formula; space group; system; experimental value; method; remark; result
L11 PtCu; R-3m; -; -; MACE-MPA-0 (machine-learned potential); -; E − E(Cmmm) -70.25 meV per atom
trigonal Zn4SSeTe2; P3m1; -; -; MS2; doubtful: it includes the strain energy of another functional's geometry; E_form -0.51 eV per atom
orthorhombic Mo2SSe3; Imm2; +1% (010) biaxial strain; -; GFN1-xTB (tight binding); doubtful: it relaxed to a cell whose proportions differ from the given one's by over 8%; "hole effective mass (harmonic mean over directions) 1.287 m_e; E_strained − E_unstrained 1.914 meV per atom; average in-plane stress (tensile positive) 1.553 GPa"
antiperovskite Ti3AlN; -; -; a = 4.11 Å (cubic antiperovskite); DFT-PBEsol; -; "a-axis length 4.092 Å; mass density 4.475 g/cm3; avg. NN distance rNN 2.215 Å"
monoclinic Ga4Al2P5As; Cm; -2% (001) biaxial strain; -; PET-MAD-S 1.6 (machine-learned potential); -; V/N 20.2 Å3/atom
orthorhombic K2TeOF4; Cmcm; -; volume = 17.95 Å³/atom (diffraction); DFT-r2SCAN; -; V/N 17.3 Å3/atom
NiPt3GeSi3; Pm; -2.4% biaxial strain in the (010) plane; -; PET-OMat-S (machine-learned potential); -; "E_strained − E_unstrained 9.922 meV per atom; average in-plane stress (tensile positive) -4.509 GPa"
monoclinic Ga4Al2Sb2PN3; Pm; +0.8% [001] uniaxial strain; -; DFT-PBEsol; -; theoretical Eg 0.00 eV
hexagonal TaNbP2; P-6; -; -; DFT-PBE; doubtful: it includes the strain energy of another functional's geometry; E_form -0.44 eV per atom
CoCu; P63/mmc; -; -; DFT-r2SCAN; -; "DOS near EF (about ±0.2 eV) 0.518 states/eV per atom; average Fermi velocity 5.307 10⁵ m/s; spin polarization P close to the Fermi level -46.23 %; highest spin moment of any atom 1.908 μB"
orthorhombic Sn2SSe; Pmc21; -; -; DFT-HSE06; -; theoretical Eg 0.90 eV
trigonal Ge2Al2S5; P-3m1; -; -; r2SCAN+rVV10; doubtful; DOS near EF (about ±0.2 eV) 0.028 states/eV per atom
monoclinic NbS2Cl2; C2/m; -1.2% [001] uniaxial strain; unstrained NbS2Cl2 (C2/m): volume = 21.90 Å³/atom (diffraction); MACE-MPA-0+D3(BJ) (machine-learned potential); -; V/N 21.5 Å3/atom
trigonal VSnSe4; P-3m1; -3.6% (0001) biaxial strain; -; r2SCAN+rVV10; doubtful: the average over energy may be far from the value at the Fermi level itself, and can even change the other way; DOS near EF (about ±0.2 eV) 0.360 states/eV per atom
cubic Fe5ZnO8; F-43m; -2.4% [110] uniaxial strain; -; DFT-PBE; -; "spin polarization P close to the Fermi level -39.17 %; highest spin moment of any atom 3.821 μB; E_strained − E_unstrained 3.346 meV per atom; σ_uniaxial (tensile > 0) -3.968 GPa"
trigonal K3Cl2Br; P-3m1; -; -; PBE0@PBE; -; theoretical Eg 6.47 eV
monoclinic Al3InN4; Cm; -0.75% [010] uniaxial strain; -; DFT-PBEsol; -; V/N 11.6 Å3/atom
tetragonal Ca3H2I4; I4/mmm; P = 1.5 GPa; -; rVV10; -; theoretical smallest direct gap 2.356 eV
tetragonal Ba2TaOsO6; P4/mmm; -; -; DFT-r2SCAN; -; "mass density 9.133 g/cm3; avg. NN distance rNN 2.163 Å; a-axis length 4.081 Å; unit cell dimension c 8.097 Å; avg. NN distance at the Os site (6 neighbors) 2.056 Å"
cubic Mo3Ni; Pm-3m; -; -; DFT-r2SCAN; -; V/N 14.3 Å3/atom
trigonal SnSSe; P3m1; +1.6% (0001) biaxial strain; -; r2SCAN+rVV10; -; theoretical smallest direct gap 1.053 eV
rhombohedral Sr3VMnO8; R3m; +3% biaxial (0001) strain at constant perpendicular cell length; -; LDA+U; -; "hole effective mass (harmonic mean over directions) 3.522 m_e; highest spin moment of any atom 1.903 μB"
hexagonal B2NP; P-6m2; P = 6 GPa; -; r2SCAN+rVV10; -; volume strain εV -12.38 %
orthorhombic MgBi2; Cmcm; -; -; DFT-r2SCAN; -; V/N 28.5 Å3/atom
tetragonal ZrSi4GeN8; I-4; +1.6% biaxial (001) strain at constant perpendicular cell length; -; DFT-r2SCAN; -; CBM effective mass 0.45 m_e
NiAs-type MgTe; P63/mmc; -; MgTe (phase not stated): density = 3.86 g/cm³ (hexagonal); DFT-PBEsol; -; "a-axis length 4.180 Å; unit cell dimension c 6.812 Å; mass density 4.894 g/cm3; avg. NN distance rNN 2.954 Å; shortest bond length from Te to its first coordination sphere 2.954 Å; longest Te bond length in the first coordination shell 2.954 Å"
Y3AlN4; Pm; -; -; optB86b-vdW; -; hole effective mass (harmonic mean over directions) 0.787 m_e
CoCuSn2; P-3m1; -0.5% biaxial strain in the (11-20) plane; -; DFT-r2SCAN; -; theoretical Eg 0.00 eV
tetragonal VTaO4; I-4m2; ferromagnetic configuration; -; DFT-r2SCAN; -; total magnetic moment per atom 0.33 μ_B/atom
NaF2; -; two-dimensional crystal; -; MS2; doubtful; DOS near EF (about ±0.4 eV) 0.205 states/eV per atom
orthorhombic AuCdIn8; C222; -; -; DFT-PBE; -; V/N 27.2 Å3/atom
V2TaMoO8; Cmmm; -; -; DFT-PBE; -; "DOS near EF (about ±0.4 eV) 0.477 states/eV per atom; spin polarization P close to the Fermi level 73.69 %; highest spin moment of any atom 1.524 μB"